{"compound": "Ir₂Mn", "space_group": "#65", "system": "+1.2% uniaxial strain along [010]", "method": "LDA (VWN)", "theoretical Eg [eV]": 0.00}
{"compound": "beta-GaS", "space_group": "#194", "method": "GW (G₀W₀@r²SCAN)", "theoretical Eg [eV]": 2.73, "experimental value": "band gap 2.5 eV"}
{"compound": "Ni₂PtGe₄", "space_group": "#166", "method": "hybrid DFT (HSE06)", "theoretical Eg [eV]": 0.00}
{"compound": "zinc-blende BP", "space_group": "F-43m", "system": "-3.6% uniaxial strain along [001], other dimensions held", "method": "hybrid DFT (HSE06)", "theoretical Eg [eV]": 1.38, "experimental value": "unstrained BP (adamantine, F-43m): band gap 2.0 eV (300 K)"}
{"compound": "Bi₂Sr₂Se₇", "space_group": "#74", "method": "DFT-PBEsol", "theoretical Eg [eV]": 0.00}
{"compound": "geikielite (TiMgO₃)", "method": "r²SCANh", "theoretical Eg [eV]": 4.97, "experimental value": "band gap 3.7 eV (geikielite)"}
{"compound": "δ-YH2", "space_group": "Fm-3m", "method": "hybrid DFT (HSE06)", "theoretical Eg [eV]": 0.00}
{"compound": "Hg3CdSeTe3", "space_group": "Pmm2", "method": "optB88-vdW", "theoretical Eg [eV]": 0.00}
{"compound": "Sn₂Rh₄VNb", "space_group": "#65", "method": "WC", "remark": "not the ground state", "theoretical Eg [eV]": 0.00}
{"compound": "ZnPtAgSc", "space_group": "#216", "system": "on the lattice of ScRhPtZn", "method": "hybrid DFT (HSE06)", "theoretical Eg [eV]": 0.00}
{"compound": "HgCd₃Sb₄As₄", "space_group": "#160", "method": "hybrid DFT (HSE06)", "theoretical Eg [eV]": 0.00}
{"compound": "HfSc₂SrO₆", "space_group": "#164", "method": "hybrid DFT (HSE06)", "theoretical Eg [eV]": 4.84}
{"compound": "HfSe₂", "space_group": "#166", "system": "-1.5% biaxial strain in the (0001) plane", "method": "HSE06+D3", "remark": "doubtful: two programs disagree under rev-vdW-DF2", "theoretical Eg [eV]": 0.83, "experimental value": "unstrained HfSe2 (P-3m1): band gap 1.13 eV"}
{"compound": "B19 PtMo", "system": "+1% uniaxial strain along [001], other dimensions held", "method": "hybrid DFT (HSE06)", "theoretical Eg [eV]": 0.00}
{"compound": "AlNiCuHf", "space_group": "#186", "method": "HSE12s", "theoretical Eg [eV]": 0.00}
{"compound": "Ru₂ZrHfSb₂", "space_group": "#115", "method": "hybrid DFT (HSE06)", "theoretical Eg [eV]": 0.00}
{"compound": "Sn₂ZrS₃Se₃", "space_group": "#156", "method": "HSE06+D3(BJ)", "theoretical Eg [eV]": 1.04}
{"compound": "MoZr2C3", "space_group": "P3m1", "method": "hybrid DFT (HSE06)", "theoretical Eg [eV]": 0.00}
{"compound": "Mo₃S₃Se₂Te", "space_group": "#8", "system": "+0.75% biaxial strain in the (001) plane", "method": "r²SCAN+D3(BJ)", "theoretical Eg [eV]": 0.89}
{"compound": "HgCaF₄", "space_group": "#123", "method": "DFT (LDA)", "theoretical Eg [eV]": 2.19}
{"compound": "TiSiO₄", "space_group": "#88", "method": "DD-r²SCANH", "theoretical Eg [eV]": 4.63}
{"compound": "3R-NbS2", "space_group": "R3m", "system": "-0.5% biaxial strain in the (0001) plane", "method": "rVV10", "theoretical Eg [eV]": 0.00, "experimental value": "unstrained NbS2 (P63/mmc): band gap 0 eV (a metal, no gap)"}
{"compound": "TiIrRuAl6", "space_group": "P4mm", "method": "DFT (LDA)", "theoretical Eg [eV]": 0.00}
{"compound": "AlCuNiTi", "space_group": "#216", "method": "vdW-DF-C09", "theoretical Eg [eV]": 0.00}
{"compound": "Mo₃C₂", "space_group": "#167", "method": "DFT (LDA)", "theoretical Eg [eV]": 0.00, "experimental value": "Mo3C2 (complex hexagonal, P63/mmc): band gap 0 eV (a metal, no gap)"}
{"compound": "Mg₄Rb₂KCsSb₄", "space_group": "#107", "method": "RS-DDH", "theoretical Eg [eV]": 1.84}
{"compound": "PbK₂Se₂O₈", "space_group": "#166", "method": "TPSSh", "theoretical Eg [eV]": 4.79}
{"compound": "ScYO₄", "space_group": "#8", "system": "-1% biaxial strain in the (010) plane", "method": "hybrid DFT (HSE06)", "theoretical Eg [eV]": 5.51}
{"compound": "AlB2-type HfB₂", "system": "-1% uniaxial strain along [1-100]", "method": "hybrid DFT (HSE06)", "theoretical Eg [eV]": 0.00, "experimental value": "unstrained HfB2 (P6/mmm): band gap 0 eV (a metal, no gap)"}
{"compound": "InScAg₂S₄", "space_group": "#82", "system": "+1.2% shear strain between [001] and [100]", "method": "mTASK", "theoretical Eg [eV]": 2.67}
{"compound": "CsBeBrCl2", "space_group": "Cc", "system": "-2.4% uniaxial strain along [100]", "method": "hybrid DFT (HSE06)", "theoretical Eg [eV]": 6.44}
{"compound": "InLuYF₇", "space_group": "#38", "method": "DFT (LDA)", "theoretical Eg [eV]": 4.11}